Calculated properties

[LDA] B1 LiCl, (110)-plane biaxial strain: +4.5% (remark: doubtful): directionally averaged hole effective mass (harmonic mean) = 1.044 m₀
[r2SCAN] 27R-SiC, (0001)-plane biaxial strain: +2%: theoretical energy band gap = 2.29 eV; vs observed: unstrained SiC (phase not stated): band gap 2.86 eV (298 K, one of two polymorphs)
[MACE-MPA-0+D3(BJ) (machine-learned potential)] potassium scandium oxide (KScO2) (space group #141): volume = 13.9 Å³/atom
[PBEsol] KInOSe (space group #25): theoretical energy band gap = 0.00 eV
[PW91] rock salt KCl, at 2 GPa: volume = 29.1 Å³/atom; vs observed: KCl (Fm-3m) at ambient pressure: volume 30.94 Å³/atom (diffraction)
[r2SCAN] hafnium titanium tungsten silicide (HfTiWSi6) (space group #3): average DOS within approximately ±0.2 eV of the Fermi level = 0.232 states/eV per atom
[PBEsol] yttrium scandium indium nitride (YScIn2N4) (space group #166): ε_s = 44.2
[PBEsol] gallium scandium nitride (GaSc2N3) (space group #156): calculated density = 4.229 g/cm^3, nearest-neighbor distance averaged over all atoms = 2.022 angstrom, lattice parameter a = 3.408 angstrom, unit-cell edge length c = 15.74 angstrom, Sc-site bond length averaged over the 4 nearest neighbours = 2.068 angstrom
[SevenNet-l3i5 (machine-learned potential)] MgCo6Si4Ge2 (space group P3m1), -2% biaxial strain in the (0001) plane: volume = 12.0 Å³/atom
[PBE] Pt3PdGeSi3 (space group #6), at 16 GPa: lattice parameter a = 5.539 angstrom, b lattice parameter = 3.516 angstrom, unit-cell edge length c = 5.937 angstrom, calculated density = 12.19 g/cm^3, nearest-neighbor distance averaged over all atoms = 2.417 angstrom, Pd-site bond length averaged over the 10 nearest neighbours = 2.627 angstrom
[LDA] Na2Zn2CTe (space group #25): theoretical minimum direct energy gap = 0.365 eV
[PBEsol] Pd6GeSi2 (space group #189), (0001)-plane biaxial strain: +3%: average DOS within approximately ±0.2 eV of the Fermi level = 0.209 states/eV per atom, average of the two in-plane principal stresses (tension taken as positive) = 2.642 GPa
[rigid-ion Morse (force field)] tetragonal ZrO2, +4.5% [001]/[100] shear strain (remark: doubtful: this method may have relaxed the cell to another structure than the given one; without LO-TO splitting): highest optical phonon frequency at Γ = 915 cm-1; vs observed: unstrained ZrO2 (tetragonal, P42/nmc): highest zone-centre phonon 648 cm⁻¹ (powder, Raman spectroscopy)
[r2SCAN] hafnium tungsten oxide (HfWO5) (space group #31), uniaxially strained by -0.5% along [001]: ΔE vs. the undeformed cell = 0.267 meV per atom, uniaxial stress (+ tensile, − compressive) = -1.043 GPa
[PBE] K2Hg3Ge2S8 (space group #5): theoretical energy band gap = 1.55 eV; vs observed: band gap 2.7 eV
[PET-OMAD-S (machine-learned potential)] SnGe2SeTe2 (space group #156), under biaxial strain of +1.5% in the (0001) plane, other dimensions fixed: ΔE vs. the undeformed cell = 3.556 meV per atom, average of the two in-plane principal stresses (tension taken as positive) = 1.446 GPa
[PBE] L10 CoFe (space group #123), at 7.5 GPa: average DOS within approximately ±0.2 eV of the Fermi level = 0.735 states/eV per atom, spin polarisation in the vicinity of the Fermi level = -64.05 %, largest local magnetic moment (spin contribution) = 2.706 μB, relative enthalpy ΔH (vs. CsCl-type) = 0.190 meV per atom; vs observed: Fe0.5Co0.5 (B2, Pm-3m) at ambient pressure: ordered moment 3 μB (for Fe, ordered alloy, approximate value, polarised neutron diffraction)
[PET-OMAD-S (machine-learned potential)] Ca3SiO (space group #74), (001)-plane biaxial strain: +2%: volume = 20.9 Å³/atom; vs observed: unstrained Ca3SiO (Pnma): volume 20.98 Å³/atom (diffraction)
[PBE] bcc Fe: average DOS within approximately ±0.2 eV of the Fermi level = 0.964 states/eV per atom, ⟨v_F⟩ = 3.931 10⁵ m/s, spin polarisation in the vicinity of the Fermi level = 47.49 %, isotropic shear modulus μ (Hill approximation) = 87.90 GPa, E_Hill = 228.9 GPa, elastic stiffness c11 = 276.2 GPa; vs observed: shear modulus 81.6 GPa (293 K), Young's modulus 210 GPa (99% Fe), C11 233.1 GPa (single crystal, 300 K)
[r2SCAN] Mg4S3Te (space group #6) (remark: doubtful): directionally averaged hole effective mass (harmonic mean) = 0.681 m₀
[MS2] yttrium gallium nitride (YGaN2) (space group #141), in the unit cell of YAlN2: electron band mass = 0.43 m₀
[PBE] indium gallium zinc oxide (InGaZnO4) (space group #160): lattice parameter a = 3.356 angstrom, unit-cell edge length c = 26.11 angstrom, calculated density = 6.140 g/cm^3, nearest-neighbor distance averaged over all atoms = 2.009 angstrom, min. O–1NN distance = 1.938 angstrom, longest O–X distance (X = first-shell neighbor) = 2.220 angstrom; vs observed: InGaZnO4 (amorphous): density 5.9 g/cm³ (film, X-ray reflectivity)
[PBEsol] MgMn6Sn6 intermetallic (space group #191), (0001)-plane biaxial strain: -1.5%: average DOS within approximately ±0.4 eV of the Fermi level = 0.613 states/eV per atom, spin polarisation in the vicinity of the Fermi level = -25.57 %, largest local magnetic moment (spin contribution) = 2.266 μB, ΔE vs. the undeformed cell = 7.062 meV per atom, average of the two in-plane principal stresses (tension taken as positive) = -4.397 GPa; vs observed: unstrained MgMn6Sn6 (P6/mmm): ordered moment 2.32 μB (powder, for Mn, 2 K, neutron diffraction)
[PBE] TaPBr (space group P-3m1) (remark: doubtful: it includes the strain energy of another functional's geometry): formation energy from the elements = -0.46 eV per atom